{"formula": "ordered Mg0.5Zn0.5O", "sg": "P63mc, #186", "case": "at 3 GPa", "xc": "rigid-ion Morse (force field)", "mean atomic volume [Å3/atom]": 11.6}
{"formula": "ordered Mg0.2Zn0.8Se0.2Te0.8", "sg": "R3m, #160", "case": "at 1 GPa", "xc": "r2SCAN meta-GGA", "mean atomic volume [Å3/atom]": 27.8}
{"formula": "GeLuRu2Si", "sg": "Fmm2, #42", "xc": "SevenNet-l3i5 (machine-learned potential)", "mean atomic volume [Å3/atom]": 16.9}
{"formula": "zinc blende gallium mononitride", "sg": "F-43m, #216", "case": "+1.5% uniaxial deformation along [111]", "xc": "r2SCAN meta-GGA", "mean atomic volume [Å3/atom]": 11.6, "expt.": "unstrained GaN (P63mc): volume = 11.52 Å³/atom (diffraction)"}
{"formula": "Pt3Ta", "sg": "P4/mmm, #123", "xc": "optB88-vdW", "mean atomic volume [Å3/atom]": 16.1, "expt.": "Pt3Ta (Pmmn): volume = 15.39 Å³/atom (diffraction)"}
{"formula": "Rb2TiBr4I2", "sg": "C2/m", "xc": "AM05", "mean atomic volume [Å3/atom]": 37.9}
{"formula": "CGaHfTa", "sg": "P-3m1, #164", "case": "-0.5% (11-20) biaxial strain", "xc": "GGA-PBEsol", "mean atomic volume [Å3/atom]": 14.8}
{"formula": "CaCdCu4", "sg": "F-43m", "xc": "GGA-PBEsol", "mean atomic volume [Å3/atom]": 15.0}